Crystal, Symmetry, System, measured, Theory, Remark, Result
CsBaBr3, Pnma, -, -, HSE06@PBE, -, calculated Eg^dir 5.632 eV
NbSe2, -, nanosheet, -, DFT-PBEsol, -, electron work function 5.58 eV
MoO8TiW2, Cm, -, -, DFT-PBEsol, -, E_form -2.20 eV per atom
MoN2Ti, P-6, "+2% uniaxial strain along [11-20], other dimensions held", -, DFT-PBE, -, "strain energy 5.556 meV per atom; σ (uniaxial, tension positive) 8.701 GPa"
Ge5Si11, Pm, "+2% biaxial strain in the (010) plane, other dimensions held", -, r²SCAN0, -, calculated band-gap energy 1.53 eV
CuAlCl4, P2/m, -2.4% uniaxial strain along [100], "unstrained CuAlCl4 (P-42c): optical gap 4.39 eV (powder, diffuse reflectance)", DFT-HSE06, -, calculated Eg^dir 3.668 eV
CsCl-type AuCs, Pm-3m, -, "volume 38.60 Å³/atom (293 K, diffraction)", r²SCAN+D3(BJ), -, V/N 37.5 Å³ per atom
Li2O6PTa, R-3, -, -, DFT (LDA), doubtful: it includes the strain energy of another functional's geometry, E_form -2.72 eV per atom
HfMo3N4, P-3m1, -1.5% biaxial strain in the (0001) plane, -, PET-OMAD-S (machine-learned potential), -, V/N 10.0 Å³ per atom
stishovite (O2Si), P42/mnm, -, -, DFT-PBEsol, doubtful, total-energy difference E − E_Cc 60.59 meV per atom
AsPPbZn, P3m1, -, -, MACE-MPA-0 (machine-learned potential), -, single-crystal elastic constant C44 6.45 GPa
Al2SSe, P-6m2, +0.75% biaxial strain in the (0001) plane, -, MACE-MPA-0+D3(BJ) (machine-learned potential), -, V/N 23.0 Å³ per atom